Q: What does r2SCANh give for Re substituting for Si in BaSi2 (space group P4332) (1 in 16) (remark: doubtful: a hybrid seldom loses a moment, so this one has probably kept a false state from its start)?
A: The calculated largest gap near E_F is 0.512 eV, the calculated energy gap between occupied and unoccupied states is 0.000 eV, the net spin magnetic moment per cell is 0.000 μ_B and the maximum atom-resolved spin moment is 0.001 μ_B.
Experimentally, undoped BaSi2 (orthorhombic) has a band gap of 1.3 eV (polycrystal, resistivity vs temperature).

Task: estimate the HSE06 result for Ga substituting for Pb (site 2 of 2) in AcFePb2O6 (space group R3) (1 in 6) (remark: doubtful: the moment doesn't fit the electron count, so bands are partly filled on this k-mesh).
Answer: calculated largest gap near E_F 1.028 eV, calculated energy gap between occupied and unoccupied states 0.000 eV, net spin magnetic moment per cell 14.5 μ_B and maximum atom-resolved spin moment 4.186 μ_B

Task: estimate the r2SCAN+D3(BJ)-ATM result for neutral Iᵢ in monoclinic ordered CsBr₀.₆I₀.₄ (space group No. 12) (30-atom cell).
Answer: calculated largest gap near E_F 2.912 eV and calculated energy gap between occupied and unoccupied states 1.000 eV

Task: estimate the HSE06+D3(BJ) result for Ta_{Zr} in trigonal zirconium tin platinum sulfide ZrSnPtS₆ (space group No. 156) (1 in 4).
Answer: calculated largest gap near E_F 0.718 eV and calculated energy gap between occupied and unoccupied states 0.000 eV

Task: estimate the r2SCAN+D3(BJ)-ATM result for Cl_{O} in monoclinic Cs₂TeO₂F₄ (space group No. 12) (1 in 8).
Answer: calculated largest gap near E_F 2.060 eV and calculated energy gap between occupied and unoccupied states 0.839 eV

Q: What does DD-RSH-CAM give for cubic Ca₃SbBr₃ (space group No. 221)?
A: The calculated largest gap near E_F is 3.059 eV and the calculated energy gap between occupied and unoccupied states is 3.059 eV.

Task: estimate the BEEF-vdW result for Br_{Se} (next to 2 Cd and 2 Zn) in orthorhombic cadmium zinc selenide Cd₂ZnSe₃ (space group No. 44) (1 in 15).
Answer: calculated largest gap near E_F 0.747 eV and calculated energy gap between occupied and unoccupied states 0.000 eV
In the lab, undoped Cd2ZnSe3 (alloy, P63mc) shows a band gap of 1.99 eV (295 K, photoluminescence).

Q: What does HISS give for Ga_{Cu} in orthorhombic copper metagermanate (space group No. 51) (1 in 6) (remark: not the ground state; doubtful: the moment doesn't fit the electron count, so bands are partly filled on this k-mesh)?
A: The calculated largest gap near E_F is 2.879 eV, the calculated energy gap between occupied and unoccupied states is 0.000 eV, the net spin magnetic moment per cell is 4.25 μ_B and the maximum atom-resolved spin moment is 0.795 μ_B.
In experiments on undoped CuGeO3 (orthorhombic chain germanate, Pmma), the band gap is 3.5 eV (optical absorption).

Task: estimate the LDA result for tetragonal Tl₂HgSiSe₄ (space group No. 121).
Answer: calculated largest gap near E_F 0.749 eV and calculated energy gap between occupied and unoccupied states 0.749 eV

Task: estimate the HSE06 result for orthorhombic magnesium mercury telluride MgHg₂Te₃ (space group No. 44).
Answer: calculated largest gap near E_F 0.924 eV and calculated energy gap between occupied and unoccupied states 0.924 eV

Q: What does TASK give for a neutral As-on-P antisite in Ga4P2AsSb (space group P-4m2) (32-atom cell)?
A: The calculated largest gap near E_F is 1.435 eV and the calculated energy gap between occupied and unoccupied states is 1.435 eV.

Task: estimate the OFR2 result for trigonal BaTiAs₂O₈ (space group No. 147).
Answer: calculated largest gap near E_F 3.019 eV and calculated energy gap between occupied and unoccupied states 3.019 eV

Task: estimate the optB88-vdW result for neutral Te_{Se} (site 2 of 5) in monoclinic ordered CdSe₀.₆₂₅Te₀.₃₇₅ (space group No. 6) (32-atom cell).
Answer: calculated largest gap near E_F 0.241 eV and calculated energy gap between occupied and unoccupied states 0.241 eV

Task: estimate the vdW-DF-cx result for F_{O} in tetragonal Na₂TlPO₄ (space group No. 121) (1 in 16).
Answer: calculated largest gap near E_F 3.074 eV and calculated energy gap between occupied and unoccupied states 0.000 eV

Q: What does DSH give for Ge_{Mg} (site 2 of 2) in trigonal dimagnesium silicate (space group No. 164) (1 in 12)?
A: The calculated largest gap near E_F is 6.131 eV and the calculated energy gap between occupied and unoccupied states is 6.131 eV.
In the lab, undoped Mg2SiO4 (forsterite, olivine, Pnma) shows a band gap of 8.8 eV (approximate).

Task: estimate the HSE06 result for neutral Hᵢ in orthorhombic RbO₄Br (space group No. 62) (48-atom cell).
Answer: calculated largest gap near E_F 2.808 eV, calculated energy gap between occupied and unoccupied states 2.808 eV, net spin magnetic moment per cell 1 μ_B and maximum atom-resolved spin moment 0.314 μ_B

Q: What does PBEsol give for a neutral Se vacancy in K2Na2SSe (space group P4mm) (48-atom cell)?
A: The calculated largest gap near E_F is 1.594 eV and the calculated energy gap between occupied and unoccupied states is 0.931 eV.

Task: estimate the HSE06 result for N_{O} (3-fold site) in rhombohedral magnesium nickel oxide MgNi₄O₈ (space group No. 166) (1 in 16) (remark: not the ground state; doubtful).
Answer: calculated largest gap near E_F 0.928 eV

Task: estimate the HISS result for NaLa2TaO6 (space group R3).
Answer: calculated largest gap near E_F 6.749 eV and calculated energy gap between occupied and unoccupied states 6.749 eV

Q: What does AM05 give for a neutral O vacancy (site 1 of 2) in Sr3MoO6 (space group R-3) (40-atom cell)?
A: The calculated largest gap near E_F is 2.509 eV and the calculated energy gap between occupied and unoccupied states is 0.018 eV.

Q: What does HSE06 give for neutral Fᵢ in rhombohedral Si₇CGe₆ (space group No. 146) (28-atom cell) (remark: doubtful)?
A: The calculated largest gap near E_F is 0.991 eV, the net spin magnetic moment per cell is 0.000 μ_B and the maximum atom-resolved spin moment is 0.000 μ_B.

Task: estimate the r2SCAN+D3(BJ) result for rhombohedral LaAlO3 (space group R-3c).
Answer: calculated largest gap near E_F 4.374 eV and calculated energy gap between occupied and unoccupied states 4.374 eV
When LaAlO3 (R-3c) is measured, the band gap is 5.6 eV (single crystal, optical measurement).

Q: What does HSE06 give for neutral V_{N} (site 7 of 8) in trigonal ordered In₀.₁₂₅Ga₀.₅Al₀.₃₇₅N (space group No. 156) (48-atom cell)?
A: The calculated largest gap near E_F is 2.985 eV and the calculated energy gap between occupied and unoccupied states is 0.000 eV.

Task: estimate the HSE06 result for Si_{As} in WZ indium monoarsenide (6.25% Si).
Answer: calculated largest gap near E_F 0.333 eV and calculated energy gap between occupied and unoccupied states 0.000 eV
In experiments on InAs (wurtzite, P63mc), the band gap is 0.48 eV (nanostructure, 10 K, polarized photocurrent spectroscopy).